Simulation summary

Formula & Symmetry & System & Method & Remark & Volume [Å³ per atom] & observed \\
\hline
LaGa$_2$ & P6/mmm, hexagonal & -1% uniaxial strain along [1-100] & MS2 & - & 23 & unstrained LaGa2 (P6/mmm): volume = 23.72 Å³/atom (293 K, diffraction) \\
SrMg$_2$Au$_2$Pb$_2$ & R$\bar{3}$m, rhombohedral & - & rMS-RPBEl & - & 25 & - \\
SrPb2Te3 & P-3m1 & - & WC & - & 34 & - \\
Zn$_3$Al$_2$S$_5$Se & R3, rhombohedral & - & HSE06 & - & 22 & - \\
GeH$_4$ & P2$_1$2$_1$2$_1$, orthorhombic & - & r2SCAN+rVV10 & - & 13 & - \\
C22H18B2 & P21/c & at 8 GPa & r2SCAN+D3(BJ) & - & 7 & C22H18B2 (P21/c) at ambient pressure: volume = 9.31 Å³/atom (108 K, diffraction) \\
Ba$_2$SnBi$_2$ & Immm, orthorhombic & - & MACE-MPA-0 (machine-learned potential) & - & 38 & - \\
C$_4$H$_{10}$N$_2$O$_4$ & P2$_1$2$_1$2$_1$, orthorhombic & -1.5% biaxial strain in the (001) plane & rVV10 & - & 8 & unstrained C4H10N2O4 (P212121): volume = 8.11 Å³/atom (diffraction) \\
CaCuO2 & P4/mmm & - & PBEsol & - & 12 & - \\
BaPbSc4O8 & Pm & - & PBEsol & - & 18 & - \\
Sr4CoAg3 & R-3m & - & PET-OMat-S (machine-learned potential) & not the ground state & 29 & - \\
CaLaCo$_4$As$_4$ & P4/mmm, tetragonal & - & PBEsol & - & 16 & - \\
Mn2Pd4InSn & R-3m & no spin & BEEF-vdW & - & 16 & - \\
HgGe$_3$C$_2$ & P3m1, trigonal & - & PBEsol & - & 16 & - \\
GdLa$_6$Se$_8$ & Fm$\bar{3}$m & -3.6% biaxial strain in the (001) plane & r²SCAN & - & 28 & - \\
In$_5$AlP$_4$Sb$_2$ & Cm, monoclinic & -0.5% uniaxial strain along [010] & optPBE-vdW & - & 29 & - \\
CsRbPdSe$_2$ & Imm2, orthorhombic & - & HSE06 & - & 31 & - \\
Ca$_3$SiO & Pnma, orthorhombic & -2.25% uniaxial strain along [100] & HSE06 & - & 21 & unstrained Ca3SiO (Pnma): volume = 20.98 Å³/atom (diffraction) \\
Sc$_2$Nb$_2$Fe$_2$SiGe$_3$ & Cm, monoclinic & -0.75% biaxial strain in the (100) plane & PBEsol & - & 15 & - \\
C$_{28}$H$_{26}$Pb$_2$ & P$\bar{1}$, triclinic & - & r2SCAN+D3(BJ) & - & 10 & - \\
Ba$_2$CuH$_6$ & I4/mmm, tetragonal & - & r²SCAN & - & 13 & - \\
Ni$_6$SiGe & P4/mmm, tetragonal & P4/mmm order with 33% unlike pairs & r²SCAN & - & 11 & - \\
Y2Ni3ZnGe4 & P-4m2 & at 12 GPa & HSE06 & - & 15 & - \\
Au$_6$In$_5$Bi & R32, rhombohedral & - & HSE12 & - & 23 & - \\
Ba$_3$La$_6$CoCu$_2$ & P$\bar{3}$1c, trigonal & - & r²SCAN & - & 39 & - \\
Hg$_4$AgAl$_3$ & P4/mmm, tetragonal & - & PBEsol & - & 19 & - \\
Hg3SeTe2 & I-4m2 & at 4 GPa & PET-OMat-S (machine-learned potential) & - & 32 & - \\
Ba2ErNbO6 & Fm-3m & - & r²SCAN & - & 15 & - \\
Sr2TaO4 & I4/mmm & +3% uniaxial strain along [100] & MS-B86bl & - & 15 & - \\
C$_{10}$H$_8$N$_2$S$_2$ & P2$_1$/c, monoclinic & at 0.5 GPa & r2SCAN+D3(BJ) & - & 10 & C10H8N2S2 (P21/c) at ambient pressure: volume = 10.94 Å³/atom (153 K, diffraction) \\
Mn3Al3SiGe2 & Aem2 & - & HSE06 & - & 12 & - \\
Cu$_2$InAlS$_2$Se$_2$ & P1, triclinic & at 6 GPa & PBEsol & - & 20 & - \\